At the r2SCAN meta-GGA level, a neutral Zr-on-Y antisite in Y2ZrZn3 (P-3m1) (36-atom cell) (remark: doubtful: the result may have an error that comes from the set-up or the analysis) shows a mean outward shift of the defect site's first shell of neighbours of -0.055 Å. At the DFT (PBEsol) level, Ge2Si13C (Cm) shows a density of states within about 0.4 eV of the Fermi level of 0.070 states/eV per atom. According to MACE-MPA-0 (machine-learned potential), MgHf2Ni2 intermetallic (P4/mbm, tetragonal) has a volume of 17.1 Å³/atom. At the r2SCAN meta-GGA level, Cu8Pt3 intermetallic (C2/m, monoclinic) shows a mean distance from Pt to its 12 nearest neighbours of 2.619 Å. At the HSE06 hybrid DFT level, an As-for-Mg substitution (As_Mg) in rocksaline MgMoN2 (substitution level 1/8) shows a substitution energy of 6.88 eV. According to rev-vdW-DF2, a neutral Y-on-Ge antisite (Y_Ge) (site 2 of 3) in yttrium copper gallium germanide Y2Cu3GaGe4 (P-4m2, tetragonal) (30-atom supercell, referenced to the pure elements) (remark: doubtful: it includes the strain energy of another functional's geometry) has a formation energy of 1.17 eV. According to HSE06 hybrid DFT, Ta substituting for Zn in ZnO (F-43m) (1 in 16) has a calculated widest gap near the Fermi level of 1.834 eV and a calculated gap between filled and empty levels of 0.000 eV. Experiment gives undoped ZnO (zinc blende, F-43m) a band gap of 3.27 eV. At the DFT-LDA level, the (001) surface plane of AlSn4 intermetallic (Ccce, orthorhombic) (6.6 Å thick film) shows a density of states within about 0.2 eV of the Fermi level of 0.572 states/eV per atom. According to HSE06 hybrid DFT, the (001) surface plane of LaGa3 intermetallic (C2/m, monoclinic) (13.9 Å thick film) has a calculated band gap of 0.00 eV. At the rev-vdW-DF2 level, a Mo-for-Hf substitution (Mo_Hf) (12-fold site) in hafnium telluride Hf5Te4 (I4/m, tetragonal) (doped with 10% molybdenum) shows a density of states within about 0.4 eV of the Fermi level of 0.501 states/eV per atom. According to HSE06 hybrid DFT, a Zn-for-Rh substitution (Zn_Rh) (12-fold site) in Rh2Al5 intermetallic (P63/mmc, hexagonal) (substitution level 1/8) has a density of states within about 0.4 eV of the Fermi level of 0.211 states/eV per atom. At the r2SCAN+SOC level, a neutral Al-on-Pt antisite (Al_Pt) in PtNi3Al4 intermetallic (I4/mmm, tetragonal) (32-atom supercell, referenced to the pure elements) (remark: doubtful: it includes the strain energy of another functional's geometry) shows a formation energy of 2.44 eV. At the DFT (PBEsol) level, the hafnium nitride HfN (P63/mmc, hexagonal) shows a volume of 11.4 Å³/atom. Measurements on HfN (Fm-3m) find a volume of 11.53 Å³/atom (diffraction). According to HSE06 hybrid DFT, ordered Ta0.75Nb0.25S2 (Immm, orthorhombic) has a volume of 20.0 Å³/atom. At the r2SCAN+D3(BJ) level, ordered Ba0.5Sr0.5Bi2O4 (Cm, monoclinic) (remark: doubtful) shows a lattice constant a of 19.42 Å and a lattice constant c of 6.080 Å. According to r2SCAN+SOC, a neutral Sn vacancy in Sc6AlSn (P4/mmm) (32-atom cell) has a density of states within about 0.4 eV of the Fermi level of 1.470 states/eV per atom. According to r2SCAN meta-GGA, the (100) surface plane of LaNiSiN (P4/nmm, tetragonal) (9.5 Å thick film) has a mean distance to the nearest neighbour of 2.055 Å, a distance between the film's outermost nuclei of 7.801 Å and a shortest distance between two atoms of 1.751 Å. According to r2SCAN meta-GGA, the copper zinc oxide Cu5ZnO8 (I-4m2, tetragonal) has a density of states within about 0.4 eV of the Fermi level of 0.368 states/eV per atom, a spin polarisation near the Fermi level of 50.86 % and a largest spin moment on one atom of 0.874 μB. According to r2SCAN+SOC, a neutral Hf-site vacancy (V_Hf) (site 2 of 2) in ordered Hf1.5Zr0.5NbN3 (P-6m2, hexagonal) (48-atom simulation cell) has a density of states within about 0.4 eV of the Fermi level of 0.331 states/eV per atom. According to DFT (PBEsol), Fe substituting for Mg in MgSc3S (Pm-3m) (1 in 8) has a spin polarisation near the Fermi level of -3.15 %, a net spin moment of the cell of 1.307 μB and a largest spin moment on one atom of 2.179 μB. According to HSE06 hybrid DFT, neutral H at an interstitial site (H_i) in ScPbIO6 (P312, trigonal) (27-atom simulation cell) (remark: doubtful) has a calculated widest gap near the Fermi level of 1.460 eV. According to DFT (PBEsol), the iron cobalt silicide FeCoSi (P-62m, hexagonal) has a transverse speed of sound in a polycrystal of 3.456 km/s and an elastic Debye temperature of 516.4 K. At the PET-OMat-S (machine-learned potential) level, V8Co3Pd9 intermetallic (Cm, monoclinic) shows a bulk modulus of 157 GPa. According to DFT (PBEsol), a 2D sheet of VNICl3 has an ionization potential of 6.54 eV.